Pt2NbTaSi2 (#31); HSE06; computed band-gap energy: 0.00 eV
Nb2CaO6 (#12); PBEsol (remark: doubtful); m_h* (harmonic average over directions): 1.392 m_0
SnCdAg2TeS2Se (#8); HSE06; computed band-gap energy: 0.81 eV
Al2Cu2Ag(101) surface (#127), slab thickness = 10.3 Å; HISS; computed band-gap energy: 0.00 eV
TiPdAl (P63/mmc); MACE-MPA-0 (machine-learned potential); formation energy from the elements: -0.68 eV/atom
Sr4Ti3O10 (I4/mmm), In substituting for Sr (9-fold site), 12.5% In; HSE06; computed largest spacing between adjacent energy levels near the Fermi level: 3.392 eV; computed energy gap between occupied and unoccupied states: 0.000 eV [experiment: Sr4Ti3O10 (I4/mmm): band gap 3.39 eV (film, 49.3 nm, in the basal plane, ellipsometry and reflectivity)]
2H-WS2 (P63/mmc), Pb substituting for W, 1 in 8; rVV10; substitutional energy: 6.34 eV
NiLi2O2(0001) surface (#164), slab thickness = 9.9 Å; MACE-MPA-0 (machine-learned potential); surface formation energy: 0.54 J/m²
TaLi2O3(010) surface (#12), slab thickness = 4.4 Å; PBEsol; EA: 2.84 eV
Cu2MgSiSSe3(010) surface (#8), slab thickness = 4.0 Å; HSE06; surface formation energy: 0.41 J/m²
ordered Hf0.2Zr0.8C (#12), zirconium-site tantalum (Ta_Zr) (site 1 of 2), 1 out of 12; r²SCAN; density of states N(E) averaged over approximately E_F ± 0.4 eV: 0.143 states/eV per atom
NiZrSi (#44), neutral zirconium interstitial (Zr_i), 24 atoms/cell; HSE06; density of states N(E) averaged over approximately E_F ± 0.4 eV: 0.379 states/eV per atom
Al3P2Sb (P-4m2), Si substituting for P (site 1 of 2), 1 in 16; HSE06; computed largest spacing between adjacent energy levels near the Fermi level: 0.962 eV; computed energy gap between occupied and unoccupied states: 0.000 eV
Ba2Au6Tl5In (Pm); r2SCAN+D3(BJ)-ATM; density of states N(E) averaged over approximately E_F ± 0.4 eV: 0.375 states/eV per atom; ΔH_mix relative to BaAu3In3 (Pmmn) and BaAu3Tl3 (Pmmn): 0.765 meV/atom
InCo4Se8 (#216), neutral selenium monovacancy (V_Se) (4-fold site), 26 atoms/cell; HSE06; density of states N(E) averaged over approximately E_F ± 0.4 eV: 0.322 states/eV per atom
CSiO4 (#4), neutral oxygen monovacancy (V_O) (site 3 of 4), 24 atoms/cell; r²SCAN; average outward displacement of the defect's nearest neighbors: -0.221 Å; maximum host-atom displacement: 0.345 Å
In4PAs2Sb (#82), arsenic-site silicon (Si_As) (site 2 of 2), 1 out of 8; r²SCAN; substitutional energy: 1.69 eV
ordered SrGa0.5Al3.5 (#115), neutral aluminum monovacancy (V_Al) (site 4 of 5), 40 atoms/cell; r²SCAN; average outward displacement of the defect's nearest neighbors: -0.149 Å; maximum host-atom displacement: 0.158 Å
Ba3SrNb2O9 (P-3m1), Na substituting for Ba (12-fold site), 1 in 9; r2SCAN+D3(BJ)-ATM; cell spin magnetic moment: 1 Bohr magnetons; largest local spin magnetic moment μ_spin: 0.145 Bohr magnetons
PtRh3Ir3(10-11) surface (#148), slab thickness = 11.2 Å; r²SCAN; computed band-gap energy: 0.00 eV
LaMg5Sr4(110) surface (#123), slab thickness = 11.5 Å; WC (remark: doubtful: it includes the strain energy of another functional's geometry); surface formation energy: 0.72 J/m²
Ag5Eu (#191), europium-site potassium (K_Eu), 1 out of 6; PBEsol; a-axis length: 5.567 Å; unit-cell edge length c: 4.576 Å; average bond length at the dopant site (18 nearest neighbors): 3.500 Å; volumetric strain based on volume per atom: 0.546 %
CrTaB4(11-20) surface (#191), slab thickness = 6.1 Å; PBEsol; work function Φ: 5.05 eV
MoSi2-type AlAu2 (#139), aluminum-site molybdenum (Mo_Al), 1 out of 9; HSE06; density of states N(E) averaged over approximately E_F ± 0.4 eV: 0.211 states/eV per atom; spin polarization near the Fermi level: 6.54 %; largest local spin magnetic moment μ_spin: 1.468 Bohr magnetons